Computed values

When Br3Cu2IK6 (space group C2) is calculated with PET-MAD-S 1.6 (machine-learned potential), the softest optical mode frequency at q = 0 (negative if unstable) is 40.68 cm-1.
We ran PET-OMAD-S (machine-learned potential) on Cs2SSb2SeTe2 (space group P1) (remark: without LO-TO splitting) and found that its highest Γ-point phonon frequency is 330 cm-1.
We ran HSE06 on Al3InP3Sb (space group Pmm2) (biaxially strained by +3% in the (001) plane) and found that its distance from Sb to its farthest first-shell neighbor is 2.629 angstrom and its (001) out-of-plane strain is -3.118 %.
We ran PET-MAD-S 1.6 (machine-learned potential) on Be3Cd2S3Se2 (space group R3m) and found that its K_0 is 67 GPa.
When rubidium hexafluorohafnate (Rb2HfF6) (space group Fm-3m) is calculated with mBEEF, the V/N is 19.2 Å³ per atom. When Rb2HfF6 (P-3m1) is measured, the volume is 17.43 Å³/atom (diffraction).
We ran HSE06 on NiY2Zn (space group Amm2) and found that its density of electronic states g(E) within roughly 0.2 eV on either side of the Fermi level is 0.704 states/eV per atom and its mean magnitude of the group velocity on the Fermi surface is 3.453 10⁵ m/s.
We ran PBEsol on CdMg2Se4Zn (space group I-42m) and found that its V/N is 25.6 Å³ per atom.
We ran DD-r2SCANH on Pb4SSe2Te (space group R3m) and found that its calculated direct gap E_g,dir is 0.969 eV.
When GeHgMg2 (space group Fm-3m) is calculated with LDA (remark: without LO-TO splitting), the highest Γ-point phonon frequency is 204 cm-1.
We ran r2SCAN on Fe7Al2 (space group P-3m1) (+3.6% biaxial strain in the (0001) plane, other dimensions held) and found that its mean NN distance is 2.442 angstrom, its minimum first-shell distance around Fe is 2.402 angstrom and its distance from Fe to its farthest first-shell neighbor is 2.990 angstrom.
When MoSTe (space group Cm) (-1.5% strain applied along the [010] axis) is calculated with rVV10, the total energy per atom referenced to zero strain is 2.275 meV atom⁻¹ and the uniaxial stress (+ tensile, − compressive) is -2.164 GPa.
We ran HSE06 on ordered GaP0.8As0.2 (space group I-4m2) (keeping the Al5P4As lattice) and found that its calculated direct gap E_g,dir is 2.203 eV. In the lab, GaP0.8As0.2 (alloy, F-43m) shows a smallest direct gap of 2.44 eV (polycrystal, 1e+17 carriers per cm³, 300 K, electroreflectance).
We ran OFR2 on BCo2Ga2La (space group P4/mmm) (remark: doubtful: it includes the strain energy of another functional's geometry) and found that its ΔH_f is -0.50 eV per atom.
We ran PBEsol on Cd2HgO3 (space group R-3m) (remark: without LO-TO splitting) and found that its highest Γ-point phonon frequency is 646 cm-1.
We ran HSE06 on ordered Ti0.75Zr0.25 (space group P-6m2) (keeping the Sc3Zr lattice) and found that its density of electronic states g(E) within roughly 0.2 eV on either side of the Fermi level is 0.795 states/eV per atom and its mean magnitude of the group velocity on the Fermi surface is 3.171 10⁵ m/s.
When FrNbS4Tl2 (space group I-42m) (-1.6% strain applied along the [110] axis) is calculated with PBEsol, the V/N is 30.8 Å³ per atom.